r2SCAN run on LaBiRu2O7 [Imma] finished: volume = 13 Å³/atom
r2SCAN run on MnNiCu2 [P4/mmm, tetragonal] finished: calculated band gap = 0.0 eV
r2SCAN run on ordered BaGa0.25Al0.75 [Pmm2, orthorhombic] finished: states at the Fermi level = 0.80 per eV per atom
r2SCAN run on Ba3CuSb2O9 [C2/m, monoclinic] finished: calculated least direct gap = 0.36 eV, calculated band gap with spin-orbit coupling = 0.33 eV
r2SCAN run on Sr2CaMg9 [R-3m, rhombohedral] finished: plasma frequency = 4.48 eV, rms Fermi velocity = 6.06 ×10⁵ m/s, resistivity times mean free path = 16.2 ×10⁻¹⁶ Ω m², lowest plasma frequency = 4.29 eV, highest plasma frequency = 4.83 eV, resistivity times mean free path along best axis = 13.7 ×10⁻¹⁶ Ω m²
r2SCAN run on Ga2O3 [Cmc21, orthorhombic] finished: electron effective mass = 0.36 m_e [measured: Ga2O3 (beta, monoclinic, C2/m): electron mass 0.28 m_e]
r2SCAN run on Ni4Si [I4/m] (remark: metallic, and in good metals electrons carry most of the heat) finished: bulk over shear modulus = 3.36, longitudinal sound speed = 6.30 km/s, transverse sound speed = 2.91 km/s, mean sound speed = 3.27 km/s, Debye temperature = 446 K, minimum lattice thermal conductivity = 1.4 W/(m K)
r²SCAN+rVV10 run on CaN2F2 [C2/m] finished: electron effective mass = 3.80 m_e
r²SCAN+rVV10 run on CrTeI [Pmmn, orthorhombic] finished: states at the Fermi level = 0.15 per eV per atom
r2SCAN run on Sc8Ag [I4/mmm, tetragonal] finished: states at the Fermi level per eV per atom of its element (Sc 3d) = 0.91, states at the Fermi level per eV per atom of its element (Ag 4d) = 0.044
r²SCAN+U+rVV10 shifted to the HSE06 gap run on TlMoH2Cl8 [P-1] finished: refractive index at 589 nm (at 23° from a) = 2.44, refractive index at 589 nm (at 31° from c) = 2.58, refractive index at 589 nm (at 48° from b) = 2.82
r2SCAN run on Ti3TaGa2C2 [P3m1, trigonal] finished: mean Bader basin volume (Ti) = 9.6 Å³, mean Bader basin volume (Ta) = 13.9 Å³, mean Bader basin volume (Ga) = 21.0 Å³, mean Bader basin volume (C) = 12.5 Å³